When CPZr2 (P4/mmm) is calculated with PBEsol, the volume is 15.5 A^3/atom.
We ran r2SCAN on tetragonal WO3 (P4/ncc) and found that its volume is 13.6 A^3/atom. Measurements on it find a volume of 13.74 Å³/atom (diffraction).
When europium(II) carbonate (EuCO3) (R3m) (3 GPa) is calculated with PET-OMat-S (machine-learned potential), the volume is 12.6 A^3/atom.
When O5SbTa (Cmmm) is calculated with PBEsol, the volume is 18.8 A^3/atom.
When MoP3TaW (Cm) is calculated with PET-MAD-S 1.6 (machine-learned potential), the volume is 14.9 A^3/atom.
We ran PBE on zincblende GeSn and found that its volume is 29.9 A^3/atom.
We ran r2SCAN on Mo5N8Ti3 (Pmm2) (-1.5% uniaxial strain parallel to [001]) and found that its volume is 9.8 A^3/atom.
When Ag3VO4 (C2/c) is calculated with MACE-MPA-0 (machine-learned potential), the volume is 15.7 A^3/atom. As measured, it has a volume of 14.58 Å³/atom (100 K, diffraction).
When MgAgAs-type LuNiSb is calculated with PBE, the volume is 20.5 A^3/atom. In the lab, it shows a volume of 20.04 Å³/atom (diffraction).
When C2Ge2Si3Sn (Pmm2) is calculated with PET-MAD-S 1.6 (machine-learned potential) (remark: doubtful: it relaxed to a cell whose proportions differ from the given one's by over 8%), the volume is 16.4 A^3/atom.
When As3Mo4P2W (Cm) ((010) biaxial strain, ε = -2%) is calculated with PBE, the volume is 15.3 A^3/atom.
We ran SevenNet-l3i5 (machine-learned potential) on BBe2Cl2KO3 (R32) and found that its volume is 16.9 A^3/atom.
When AsGa2P (Cm) ((010) biaxial strain, ε = +2.4%) is calculated with MACE-MPA-0 (machine-learned potential), the volume is 23.0 A^3/atom.
We ran PBEsol on Cu2HfVO4 (P4/mmm) and found that its volume is 10.0 A^3/atom.
When F4ScTl (P4/mmm) (+1% uniaxial strain parallel to [001]) is calculated with PET-MAD-S 1.6 (machine-learned potential), the volume is 18.0 A^3/atom.
We ran GFN1-xTB (tight binding) on Ga2AlPAs2 (Imm2) (+1% biaxial strain in the (001) plane) and found that its volume is 23.0 A^3/atom.
We ran SevenNet-0+D3(BJ) (machine-learned potential) on CsKMgSe2 (P-4m2) (4.5 GPa) and found that its volume is 30.2 A^3/atom.
We ran PBEsol on LiSe2V (R-3m) and found that its volume is 17.8 A^3/atom.
We ran PBE+D3 on α-SnO (P4/nmm) and found that its volume is 18.4 A^3/atom. As measured, it has a volume of 17.46 Å³/atom (diffraction).
When rhombohedral silver bismuth selenide (R-3m) is calculated with PBE, the volume is 25.3 A^3/atom. In experiments on it, the volume is 24.77 Å³/atom (diffraction).
We ran rVV10 on Nb2GaC MAX phase (P63/mmc) and found that its volume is 14.8 A^3/atom.
When AlO3Sc (Pm-3m) is calculated with vdW-DF, the volume is 10.0 A^3/atom. Experimentally, AlO3Sc (Pnma) has a volume of 9.30 Å³/atom (283 K, diffraction).
We ran PBE on cubic Laves phase Al2Sr and found that its volume is 23.8 A^3/atom.
We ran PBE on Cd4S3Se (Cm) (-4.5% biaxial strain in the (001) plane) and found that its volume is 25.9 A^3/atom.